DFT results

[r2SCAN meta-GGA] Y2CoCuGa2 [Pmc21, no. 26]: atomic volume = 18.6 Å3/atom
[r2SCANh] Cu16AlB15OSe31 [P1]: atomic volume = 17.0 Å3/atom
[r2SCAN meta-GGA] Mg2PtO4 [I-42d, no. 122]: atomic volume = 11.1 Å3/atom
[r2SCAN+rVV10] Rb2NaInAs2 [Ibam, no. 72]: atomic volume = 30.6 Å3/atom
[r2SCAN+rVV10] NbPSe [Immm, no. 71]: atomic volume = 17.5 Å3/atom; vs observed: volume = 17.15 Å³/atom (diffraction)
[r2SCAN meta-GGA] SrNiGa3 [I4mm]: atomic volume = 19.1 Å3/atom
[r2SCAN meta-GGA] CuZn2GaTe4 [I-42m]: atomic volume = 27.9 Å3/atom
[r2SCAN meta-GGA] Li2Cd29Sn2Te32 [P-4m2, no. 115]: atomic volume = 35.3 Å3/atom
[r2SCAN meta-GGA] NiPbGe [Cmcm, no. 63]: atomic volume = 19.7 Å3/atom
[r2SCAN meta-GGA] AlVO4 [Cmcm]: atomic volume = 10.8 Å3/atom
[r2SCAN+rVV10] CaZn2MnN16H32Cl8 [P2/m, no. 10]: atomic volume = 9.7 Å3/atom
[r2SCAN+rVV10] Bi3In3O2F14 [Pc, no. 7]: atomic volume = 13.2 Å3/atom